First-principles data

## zinc-blende beryllium polonide in F4̄3m, cubic
Boltzmann equation in r2SCAN+rVV10 results
ratio of the best direction's lattice thermal conductivity to the worst's at 300 K by the Boltzmann equation in r2SCAN: 1.00
lattice thermal conductivity in its worst direction at 300 K by the Boltzmann equation in r2SCAN: 53.77 W/(m K)
mean width of the phonons, as a share of their frequency, in r2SCAN with dispersion forces at 300 K: 0.5 %
mean lattice thermal conductivity at 300 K by the Boltzmann equation in r2SCAN: 53.77 W/(m K)

## Tl₂Sc₂Y₂O in I4/mmm, tetragonal
Boltzmann equation in r2SCAN results
remark: without scattering by electrons; metallic, and in good metals electrons carry most of the heat; the lattice part leaves out scattering by electrons, so may be too high
ratio of the best direction's lattice thermal conductivity to the worst's at 300 K by the Boltzmann equation in r2SCAN: 3.21
lattice thermal conductivity in its worst direction at 300 K by the Boltzmann equation in r2SCAN: 2.64 W/(m K)
mean lattice thermal conductivity in r2SCAN at 300 K: 6.53 W/(m K)

## CrPrB₄ in Pbam, orthorhombic
Boltzmann equation in r2SCAN results
remark: without scattering by electrons or spins; metallic, and in good metals electrons carry most of the heat; the lattice part leaves out scattering by electrons, so may be too high
ratio of the best direction's lattice thermal conductivity to the worst's at 300 K by the Boltzmann equation in r2SCAN: 1.73
lattice thermal conductivity in its worst direction at 300 K by the Boltzmann equation in r2SCAN: 25.79 W/(m K)
mean lattice thermal conductivity in r2SCAN at 300 K: 33.0 W/(m K)

## Bi₃Ga₄As in I4̄2m, tetragonal
Boltzmann equation in r2SCAN+rVV10 results
remark: without scattering by electrons; metallic, and in good metals electrons carry most of the heat; the lattice part leaves out scattering by electrons, so may be too high
ratio of the best direction's lattice thermal conductivity to the worst's at 300 K by the Boltzmann equation in r2SCAN: 1.27
lattice thermal conductivity in its worst direction at 300 K by the Boltzmann equation in r2SCAN: 8.74 W/(m K)
mean lattice thermal conductivity in r2SCAN with dispersion forces at 300 K: 10.3 W/(m K)

## In₃AgAs₂Te₂ in P4̄m2, tetragonal
Boltzmann equation in r2SCAN+rVV10 results
remark: without scattering by electrons
ratio of the best direction's lattice thermal conductivity to the worst's at 300 K by the Boltzmann equation in r2SCAN: 2.01
lattice thermal conductivity in its worst direction at 300 K by the Boltzmann equation in r2SCAN: 1.30 W/(m K)
mean lattice thermal conductivity at 300 K by the Boltzmann equation in r2SCAN: 2.17 W/(m K)

## BaLiSb in P6₃/mmc, hexagonal
Boltzmann equation in r2SCAN results
ratio of the best direction's lattice thermal conductivity to the worst's at 300 K by the Boltzmann equation in r2SCAN: 1.17
lattice thermal conductivity in its worst direction at 300 K by the Boltzmann equation in r2SCAN: 3.15 W/(m K)
mean width of the phonons, as a share of their frequency, in r2SCAN at 300 K: 0.8 %
mean lattice thermal conductivity at 300 K by the Boltzmann equation in r2SCAN: 3.50 W/(m K)

## Cd₂HgTe₃ in Cc, monoclinic
Boltzmann equation in r2SCAN+rVV10 results
ratio of the best direction's lattice thermal conductivity to the worst's at 300 K by the Boltzmann equation in r2SCAN: 1.18
lattice thermal conductivity in its worst direction at 300 K by the Boltzmann equation in r2SCAN: 0.80 W/(m K)
mean width of the phonons, as a share of their frequency, at 300 K by the Boltzmann equation in r2SCAN: 5.03 %
mean lattice thermal conductivity at 300 K by the Boltzmann equation in r2SCAN: 0.88 W/(m K)

## MgZn2Te3 in Cc
Boltzmann equation in r2SCAN results
ratio of the best direction's lattice thermal conductivity to the worst's at 300 K by the Boltzmann equation in r2SCAN: 1.10
lattice thermal conductivity in its worst direction at 300 K by the Boltzmann equation in r2SCAN: 11.49 W/(m K)
mean width of the phonons, as a share of their frequency, in r2SCAN at 300 K: 1.0 %
mean lattice thermal conductivity at 300 K by the Boltzmann equation in r2SCAN: 11.92 W/(m K)

## Mg₃Se₂S in Cc, monoclinic
Boltzmann equation in r2SCAN+rVV10 results
ratio of the best direction's lattice thermal conductivity to the worst's at 300 K by the Boltzmann equation in r2SCAN: 1.21
lattice thermal conductivity in its worst direction at 300 K by the Boltzmann equation in r2SCAN: 11.11 W/(m K)
mean width of the phonons, as a share of their frequency, at 300 K by the Boltzmann equation in r2SCAN: 0.77 %
mean lattice thermal conductivity at 300 K by the Boltzmann equation in r2SCAN: 12.29 W/(m K)
mean lattice thermal conductivity in r2SCAN with dispersion forces at 300 K in grains of 20 nm: 2.95 W/(m K)

## In5SnSb3Te in P1
Boltzmann equation in r2SCAN+rVV10 results
remark: without scattering by electrons
ratio of the best direction's lattice thermal conductivity to the worst's at 300 K by the Boltzmann equation in r2SCAN: 1.04
lattice thermal conductivity in its worst direction at 300 K by the Boltzmann equation in r2SCAN: 5.58 W/(m K)
mean lattice thermal conductivity in r2SCAN with dispersion forces at 300 K: 5.69 W/(m K)

## CuGeAsS in R3m, rhombohedral
Boltzmann equation in r2SCAN results
remark: without scattering by electrons
ratio of the best direction's lattice thermal conductivity to the worst's at 300 K by the Boltzmann equation in r2SCAN: 1.19
lattice thermal conductivity in its worst direction at 300 K by the Boltzmann equation in r2SCAN: 12.97 W/(m K)
mean lattice thermal conductivity in r2SCAN at 300 K: 14.62 W/(m K)

## La3N2Se in P-3m1
Boltzmann equation in r2SCAN results
remark: without scattering by electrons; metallic, and in good metals electrons carry most of the heat; the lattice part leaves out scattering by electrons, so may be too high
ratio of the best direction's lattice thermal conductivity to the worst's at 300 K by the Boltzmann equation in r2SCAN: 1.12
lattice thermal conductivity in its worst direction at 300 K by the Boltzmann equation in r2SCAN: 4.84 W/(m K)
mean lattice thermal conductivity in r2SCAN at 300 K: 5.03 W/(m K)

## WCdN₂ in P6₃/mmc, hexagonal
Boltzmann equation in r2SCAN results
remark: without scattering by electrons; metallic, and in good metals electrons carry most of the heat; the lattice part leaves out scattering by electrons, so may be too high
ratio of the best direction's lattice thermal conductivity to the worst's at 300 K by the Boltzmann equation in r2SCAN: 2.79
lattice thermal conductivity in its worst direction at 300 K by the Boltzmann equation in r2SCAN: 22.72 W/(m K)
mean lattice thermal conductivity at 300 K by the Boltzmann equation in r2SCAN: 49.83 W/(m K)
mean lattice thermal conductivity in r2SCAN at 300 K in grains of 50 nm: 19.4 W/(m K)

## SnBeAg₂Te₄ in I4̄2m, tetragonal
Boltzmann equation in r2SCAN results
remark: without scattering by electrons
ratio of the best direction's lattice thermal conductivity to the worst's at 300 K by the Boltzmann equation in r2SCAN: 1.38
lattice thermal conductivity in its worst direction at 300 K by the Boltzmann equation in r2SCAN: 1.73 W/(m K)
mean lattice thermal conductivity at 300 K by the Boltzmann equation in r2SCAN: 2.16 W/(m K)

## Sr2MnS3 in Pnma
Boltzmann equation in r2SCAN+rVV10 results
remark: without scattering by spins
ratio of the best direction's lattice thermal conductivity to the worst's at 300 K by the Boltzmann equation in r2SCAN: 2.07
lattice thermal conductivity in its worst direction at 300 K by the Boltzmann equation in r2SCAN: 1.68 W/(m K)
mean lattice thermal conductivity in r2SCAN with dispersion forces at 300 K: 2.5 W/(m K)

## BiSb₂Te₃ in P3̄m1, trigonal
Boltzmann equation in r2SCAN+rVV10 results
remark: without scattering by electrons; metallic, and in good metals electrons carry most of the heat; the lattice part leaves out scattering by electrons, so may be too high
ratio of the best direction's lattice thermal conductivity to the worst's at 300 K by the Boltzmann equation in r2SCAN: 4.63
lattice thermal conductivity in r2SCAN with dispersion forces at 300 K in the worst direction: 0.414 W/(m K)
mean lattice thermal conductivity at 300 K by the Boltzmann equation in r2SCAN: 1.42 W/(m K)

## Cr₃AlMg₂S₈ in R3̄m, rhombohedral
Boltzmann equation in r2SCAN results
remark: without scattering by spins
ratio of the best direction's lattice thermal conductivity to the worst's at 300 K by the Boltzmann equation in r2SCAN: 1.11
lattice thermal conductivity in its worst direction at 300 K by the Boltzmann equation in r2SCAN: 16.89 W/(m K)
mean lattice thermal conductivity in r2SCAN at 300 K: 18.1 W/(m K)

## stannite-type CdCu₂SiTe₄
Boltzmann equation in r2SCAN results
ratio of the best direction's lattice thermal conductivity to the worst's at 300 K by the Boltzmann equation in r2SCAN: 1.28
lattice thermal conductivity in its worst direction at 300 K by the Boltzmann equation in r2SCAN: 4.12 W/(m K)
mean width of the phonons, as a share of their frequency, in r2SCAN at 300 K: 1.5 %
mean lattice thermal conductivity at 300 K by the Boltzmann equation in r2SCAN: 4.90 W/(m K)

## ordered Mg₀.₅Cd₀.₅Te₀.₂₅Se₀.₇₅ in C2, monoclinic
Boltzmann equation in r2SCAN+rVV10 results
ratio of the best direction's lattice thermal conductivity to the worst's at 300 K by the Boltzmann equation in r2SCAN: 1.10
lattice thermal conductivity in its worst direction at 300 K by the Boltzmann equation in r2SCAN: 4.20 W/(m K)
mean width of the phonons, as a share of their frequency, in r2SCAN with dispersion forces at 300 K: 1.4 %
mean lattice thermal conductivity at 300 K by the Boltzmann equation in r2SCAN: 4.39 W/(m K)

## ZnSrOSe in P6₃mc, hexagonal
Boltzmann equation in r2SCAN results
ratio of the best direction's lattice thermal conductivity to the worst's at 300 K by the Boltzmann equation in r2SCAN: 1.77
lattice thermal conductivity in its worst direction at 300 K by the Boltzmann equation in r2SCAN: 3.22 W/(m K)
mean width of the phonons, as a share of their frequency, in r2SCAN at 300 K: 1.4 %
mean lattice thermal conductivity at 300 K by the Boltzmann equation in r2SCAN: 4.86 W/(m K)

## VCa₅O₆ in C2/m, monoclinic
Boltzmann equation in r2SCAN results
remark: without scattering by spins
ratio of the best direction's lattice thermal conductivity to the worst's at 300 K by the Boltzmann equation in r2SCAN: 1.16
lattice thermal conductivity in r2SCAN at 300 K in the worst direction: 16.04 W/(m K)
mean lattice thermal conductivity at 300 K by the Boltzmann equation in r2SCAN: 17.13 W/(m K)

## CaFeO2 in P-421m
Boltzmann equation in r2SCAN results
remark: without scattering by spins
ratio of the best direction's lattice thermal conductivity to the worst's at 300 K by the Boltzmann equation in r2SCAN: 1.64
lattice thermal conductivity in its worst direction at 300 K by the Boltzmann equation in r2SCAN: 4.88 W/(m K)
mean lattice thermal conductivity in r2SCAN at 300 K: 6.98 W/(m K)

## BiIn₂P in I4̄2d, tetragonal
Boltzmann equation in r2SCAN results
remark: without scattering by electrons
ratio of the best direction's lattice thermal conductivity to the worst's at 300 K by the Boltzmann equation in r2SCAN: 1.21
lattice thermal conductivity in its worst direction at 300 K by the Boltzmann equation in r2SCAN: 5.22 W/(m K)
mean lattice thermal conductivity in r2SCAN at 300 K: 6 W/(m K)

## MnBa₂Te₃ in Pnma, orthorhombic
Boltzmann equation in r2SCAN+rVV10 results
remark: without scattering by spins
ratio of the best direction's lattice thermal conductivity to the worst's at 300 K by the Boltzmann equation in r2SCAN: 1.73
lattice thermal conductivity in its worst direction at 300 K by the Boltzmann equation in r2SCAN: 1.08 W/(m K)
mean lattice thermal conductivity in r2SCAN with dispersion forces at 300 K: 1.37 W/(m K)

## antiperovskite TlEr₃C
Boltzmann equation in r2SCAN results
remark: without scattering by electrons; metallic, and in good metals electrons carry most of the heat; the lattice part leaves out scattering by electrons, so may be too high
ratio of the best direction's lattice thermal conductivity to the worst's at 300 K by the Boltzmann equation in r2SCAN: 1.00
lattice thermal conductivity in its worst direction at 300 K by the Boltzmann equation in r2SCAN: 5.26 W/(m K)
mean lattice thermal conductivity in r2SCAN at 300 K: 5.26 W/(m K)

## Mg₆SeS₅ in C2/m, monoclinic
Boltzmann equation in r2SCAN results
ratio of the best direction's lattice thermal conductivity to the worst's at 300 K by the Boltzmann equation in r2SCAN: 1.10
lattice thermal conductivity in its worst direction at 300 K by the Boltzmann equation in r2SCAN: 6.09 W/(m K)
mean width of the phonons, as a share of their frequency, in r2SCAN at 300 K: 1.7 %
mean lattice thermal conductivity at 300 K by the Boltzmann equation in r2SCAN: 6.31 W/(m K)

## kesterite copper zinc tin sulfide
Boltzmann equation in r2SCAN results
ratio of the best direction's lattice thermal conductivity to the worst's at 300 K by the Boltzmann equation in r2SCAN: 1.01
lattice thermal conductivity in its worst direction at 300 K by the Boltzmann equation in r2SCAN: 9.44 W/(m K)
mean width of the phonons, as a share of their frequency, in r2SCAN at 300 K: 2.1 %
mean lattice thermal conductivity at 300 K by the Boltzmann equation in r2SCAN: 9.46 W/(m K)
experimental value: thermal conductivity = 5.1 W/(m K) (single crystal, 295 K, 3-omega method)

## ordered AlSb₀.₁₂₅As₀.₈₇₅ in F4̄3m, cubic
Boltzmann equation in r2SCAN results
ratio of the best direction's lattice thermal conductivity to the worst's at 300 K by the Boltzmann equation in r2SCAN: 1.00
lattice thermal conductivity in its worst direction at 300 K by the Boltzmann equation in r2SCAN: 57.05 W/(m K)
mean width of the phonons, as a share of their frequency, at 300 K by the Boltzmann equation in r2SCAN: 0.28 %
mean lattice thermal conductivity at 300 K by the Boltzmann equation in r2SCAN: 57.05 W/(m K)

## ordered In₀.₁₂₅Ga₀.₈₇₅Bi in F4̄3m, cubic
Boltzmann equation in r2SCAN+rVV10 results
remark: without scattering by electrons; metallic, and in good metals electrons carry most of the heat; the lattice part leaves out scattering by electrons, so may be too high
ratio of the best direction's lattice thermal conductivity to the worst's at 300 K by the Boltzmann equation in r2SCAN: 1.00
lattice thermal conductivity in its worst direction at 300 K by the Boltzmann equation in r2SCAN: 9.63 W/(m K)
mean lattice thermal conductivity in r2SCAN with dispersion forces at 300 K: 9.6 W/(m K)

## Sc₃AsTe₃ in P2₁/m, monoclinic
Boltzmann equation in r2SCAN+rVV10 results
remark: without scattering by electrons
ratio of the best direction's lattice thermal conductivity to the worst's at 300 K by the Boltzmann equation in r2SCAN: 1.96
lattice thermal conductivity in its worst direction at 300 K by the Boltzmann equation in r2SCAN: 3.29 W/(m K)
mean lattice thermal conductivity in r2SCAN with dispersion forces at 300 K: 4.46 W/(m K)

## ZnBeSi2N4 in I-4
Boltzmann equation in r2SCAN results
ratio of the best direction's lattice thermal conductivity to the worst's at 300 K by the Boltzmann equation in r2SCAN: 1.25
lattice thermal conductivity in its worst direction at 300 K by the Boltzmann equation in r2SCAN: 48.90 W/(m K)
mean width of the phonons, as a share of their frequency, in r2SCAN at 300 K: 0.4 %
mean lattice thermal conductivity at 300 K by the Boltzmann equation in r2SCAN: 53.00 W/(m K)

## HgBeSi₂Sb₄ in I4̄, tetragonal
Boltzmann equation in r2SCAN results
ratio of the best direction's lattice thermal conductivity to the worst's at 300 K by the Boltzmann equation in r2SCAN: 1.37
lattice thermal conductivity in its worst direction at 300 K by the Boltzmann equation in r2SCAN: 5.90 W/(m K)
mean width of the phonons, as a share of their frequency, in r2SCAN at 300 K: 0.6 %
mean lattice thermal conductivity at 300 K by the Boltzmann equation in r2SCAN: 7.35 W/(m K)